Calculated properties

In experiments on BiSCl (Pnma), the band gap is 1.89 eV (SbSI type). Calculations on demicheleite-(Cl) (BiSCl) (geometry optimized at the r²SCAN+rVV10 level) with an optimally tuned hybrid with spin-orbit coupling yield a computed band-gap energy of 2.11 eV. Calculations on RbPSe6 [Pca21] with HSEsol yield a computed smallest direct band-gap energy Eg,dir of 2.79 eV. Experiment gives Fe2Mo3O8 (P63mc) an ordered moment of 4.61 μB (hexagonal polar, for Fe, 1.7 K, neutron powder diffraction). With revTPSS, we obtain for Fe2Mo3O8 [P63mc] a local spin moment on Fe of 3.39 μB and a local spin moment on Mo of 0.05 μB. In the lab, KLuW2O8 (C2/c) shows a = 10.576, b = 10.214, c = 7.487 Å (single crystal, single-crystal X-ray diffraction, on the paper's own axes). With optB88-vdW, we obtain for KLuW2O8 [C2/c] a length of lattice vector a of 10.688 angstrom, a lattice constant b of 10.287 angstrom, a unit-cell edge length c of 7.512 angstrom and a β of 130.82 °. Measurements on EuRu4Sb12 (Im-3) find a = 9.282 Å (filled skutterudite). Calculations on EuRu4Sb12 [Im-3] with PBE+D3 yield a length of lattice vector a of 9.283 angstrom. Measurements on RbI (Fm-3m) find a band gap of 6.1 eV (rocksalt). With HSEsol, we obtain for rock-salt RbI [Fm-3m] a computed smallest direct band-gap energy Eg,dir of 4.79 eV. Calculations on AlB2-type ScB2 with r²SCAN+D3 yield an elastic modulus C33 of 406 GPa, an elastic modulus C44 of 197 GPa and an elastic modulus C66 of 240 GPa. Experimentally, Nb2AlC (P63/mmc) has a shear modulus of 117 GPa, a Young's modulus of 286 GPa (polycrystal, ultrasonic speeds of sound) and a Poisson's ratio of 0.21. With HSE06+D3, we obtain for Nb2AlC MAX phase [P63/mmc] a G_iso of 134 GPa, an isotropic modulus of elasticity E of 330 GPa, an orientation-averaged Poisson's ratio of 0.234, an elastic modulus C11 of 356 GPa, an elastic modulus C12 of 124 GPa and an elastic modulus C13 of 137 GPa. Experiment gives MgAl2O4 (Fd-3m) a highest zone-centre phonon of 782 cm⁻¹ (cubic spinel, single crystal, Raman spectroscopy). With PBE0, we obtain for normal spinel MgAl2O4 (remark: without LO-TO splitting) a maximum zone-center phonon frequency (no LO-TO splitting) of 774 cm⁻¹. With rev-vdW-DF2, we obtain for B1 LaS a zone-centre transverse optical phonon frequency of 264 cm⁻¹. With MS2, we obtain for NaCl-type UN a net magnetization of 0.62 Bohr magnetons per atom. With PBE+D3, we obtain for K2Hg3Sn2S8 [Aea2] a ΔEf of -0.56 eV atom⁻¹. In experiments on CeC2 (I4/mmm), a = 3.878, c = 6.488 Å. With PBE+D3, we obtain for tetragonal CeC2 [I4/mmm] a length of lattice vector a of 3.730 angstrom and a unit-cell edge length c of 6.271 angstrom. When RuSb2 (Pnnm) is measured, the Debye temperature is 359 K (single crystal, calorimetric, specific heat). Calculations on marcasite-type RuSb2 with r²SCAN+D3 yield a longitudinal acoustic velocity (vL) of 5.30 km/s, a shear wave velocity of 3.18 km/s and a Debye characteristic temperature of 375 K. With MS2, we obtain for LaCuOTe [P4/nmm] a ΔEf of -1.95 eV atom⁻¹. Experimentally, Cu12Sb4S13 (I-43m) has a volume of 19.00 Å³/atom (295 K, diffraction). Calculations on tetrahedrite Cu12Sb4S13 with HSE06+D3 yield an atomic volume of 18.3 Å³/atom.